HfTi2N2 (C2/m) / HSE / atomic volume 12 A^3/atom
Zn2VN3 (zinc vanadium nitride) (Cmc21) / GGA-PBEsol / atomic volume 11 A^3/atom
In4NP2Bi (P3m1) / HSE / atomic volume 26 A^3/atom
YSc2GaN4 (Cmmm), -2.4% biaxial strain in the (001) plane / GGA-PBEsol / atomic volume 11 A^3/atom
Ga2AlPAs2 (P3m1), under 8 GPa / r²SCAN / atomic volume 20 A^3/atom
Pb2SSe (P-4m2) / r²SCAN / atomic volume 38 A^3/atom
ruthenium monoboride (P-6m2), biaxially strained by -2% in the (10-10) plane / GGA-PBEsol / atomic volume 10 A^3/atom
intermetallic V5Ir (Cmmm) / HSE / atomic volume 13 A^3/atom
intermetallic Ag2Sn (Cmcm) / HSE / atomic volume 20 A^3/atom
rock-salt YAs (Fm-3m) / vdW-DF2 / atomic volume 26 A^3/atom [lab value: volume 24.21 Å³/atom (diffraction)]
NaLiS (sodium lithium sulfide) (F-43m) / HSE / atomic volume 20 A^3/atom
intermetallic NbTaW4 (Cmmm) / PET-OMAD-S (machine-learned potential) / atomic volume 16 A^3/atom
PdNiCuAl (I-4m2) / DFT-LDA / atomic volume 12 A^3/atom
InTiAl2Sb4 (indium titanium aluminum antimonide) (I-4) / r²SCAN / atomic volume 32 A^3/atom
FeNi5Te6 (iron nickel telluride) (R-3) / GGA-PBEsol / atomic volume 17 A^3/atom
intermetallic TaNb2Cr2Mo (Cmmm) / CHGNet 0.3.0 (machine-learned potential) / atomic volume 16 A^3/atom
TiNBr (R-3m) / MACE-MPA-0+D3(BJ) (machine-learned potential) / atomic volume 17 A^3/atom [lab value: TiNBr (Pmmn): volume 18.26 Å³/atom (diffraction)]
intermetallic ZrNiCu (I4mm) / r²SCAN / atomic volume 15 A^3/atom
InGaSeTe (P1) / DFT-LDA (remark: doubtful: it relaxed to a cell whose proportions differ from the given one's by over 8%) / atomic volume 27 A^3/atom
intermetallic NiPt (R-3m), biaxially strained by +1.5% in the (10-10) plane / CHGNet 0.3.0 (machine-learned potential) / atomic volume 14 A^3/atom
NaCrTiS4 (sodium chromium titanium sulfide) (Cm), under 5 GPa / GGA-PBEsol / atomic volume 18 A^3/atom
Cu2MoBr6 (R-3), +1.2% biaxial strain in the (0001) plane / r2SCAN+D3(BJ) / atomic volume 26 A^3/atom
Cs2SeCl4Br2 (I4/mmm), +3% biaxial strain in the (001) plane / GGA-PBEsol / atomic volume 32 A^3/atom
SrNbNO2 (P4mm) / r²SCAN / atomic volume 14 A^3/atom